When Ag2In2GeSe6 (Cc) is measured, the band gap is 1.62 eV (100 K, optical absorption edge).
Task: estimate the r2SCAN0 result for Ag2In2GeSe6 (space group Cc).
Answer: computed lowest direct bandgap 2.42 eV

Q: What does HSE06+D3 give for orthorhombic perovskite NaMnF3?
A: The computed lowest direct bandgap is 5.06 eV.

Q: What does HSE06+D3 give for paraelectric RbH2PO4 (space group I-42d)?
A: The computed lowest direct bandgap is 7.50 eV.

Task: estimate the HSE06+D3 result for monoclinic CuMnO2.
Answer: computed lowest direct bandgap 2.61 eV

Task: estimate the r2SCANh result for cubic EuF2.
Answer: computed lowest direct bandgap 1.40 eV

Q: What does r2SCAN, corrected for spin-orbit coupling give for SnP2S6 (space group R3)?
A: The computed lowest direct bandgap is 1.76 eV.

Q: What does r2SCAN+rVV10 give for CaAl2Si2O7(OH)2·H2O (space group Cmcm)?
A: The computed lowest direct bandgap is 6.06 eV.

Experiment gives B4C (R-3m) a band gap of 2.09 eV (optical measurements).
Task: estimate the r2SCAN0 result for rhombohedral B4C (on the r2SCAN structure).
Answer: computed lowest direct bandgap 3.43 eV

Q: What does HSEsol give for scheelite SrWO4 (space group I41/a)?
A: The computed lowest direct bandgap is 6.15 eV.

Experiment gives BAs (F-43m) a smallest direct gap of 4.12 eV (298 K, ellipsometry).
Task: estimate the evGW0 result for cubic BAs (space group F-43m) (on the r2SCAN structure).
Answer: computed lowest direct bandgap 4.37 eV

Experiment gives ZnSiP2 (I-42d) a smallest direct gap of 2.96 eV (300 K, electroreflectance).
Task: estimate the HSEsol result for chalcopyrite ZnSiP2 (space group I-42d).
Answer: computed lowest direct bandgap 1.87 eV

When PbF2 (Fm-3m) is measured, the band gap is 5.0 eV (cubic).
Task: estimate the r2SCAN0 result for β-PbF2.
Answer: computed lowest direct bandgap 6.93 eV

Experiment gives GaF3 (R-3c) a band gap of 9.6 eV (rhombohedral).
Task: estimate the LC-ωPBE result for GaF3 (space group R-3c) (on the r2SCAN structure).
Answer: computed lowest direct bandgap 13.63 eV

Experiment gives Cs2AgBiBr6 (Fm-3m) a smallest direct gap of 2.5 eV (film, optical absorption).
Q: What does vdW-DF3-opt2 give for Cs2AgBiBr6 (space group Fm-3m)?
A: The computed lowest direct bandgap is 2.25 eV.

When CsYHgSe3 (Cmcm) is measured, the band gap is 2.54 eV (orthorhombic, single crystal, (001) face, measured on (001) crystal face).
Q: What does G0W0 from HSE06 give for CsYHgSe3 (space group Cmcm) (on the r2SCAN+rVV10 structure)?
A: The computed lowest direct bandgap is 3.00 eV.

Task: estimate the HSE06+D3 result for rhombohedral Sb2Te3 (space group R-3m).
Answer: computed lowest direct bandgap 0.20 eV

Q: What does BLYP give for Ba2InSbSe5 (space group Cmc21)?
A: The computed lowest direct bandgap is 1.08 eV.

Q: What does r2SCAN0 give for SrMgSnSe4 (space group Fdd2)?
A: The computed lowest direct bandgap is 3.91 eV.

Q: What does DD-RSH-CAM with spin-orbit coupling give for RbY(TeO3)2 (space group Pnma) (on the r2SCAN structure)?
A: The computed lowest direct bandgap is 5.76 eV.

Task: estimate the HSE06 result for ZnB12O14(OH)10 (space group P21/c).
Answer: computed lowest direct bandgap 7.89 eV

In experiments on PbCrO4 (P21/c), the band gap is 2.3 eV (monazite, monoclinic P21/n, optical absorption).
Q: What does r2SCAN0 give for PbCrO4 (space group P21/c)?
A: The computed lowest direct bandgap is 4.01 eV.

Q: What does mTASK give for Ce3Ga3Ge2O10S3 (space group P-62c) (on the r2SCAN structure)?
A: The computed lowest direct bandgap is 0.84 eV.

Task: estimate the HSE06 result for cubic MnV2O4.
Answer: computed lowest direct bandgap 2.67 eV

Task: estimate the CAM-B3LYP result for GdFe3(BO3)4 (space group R32) (on the r2SCAN+U structure).
Answer: computed lowest direct bandgap 6.95 eV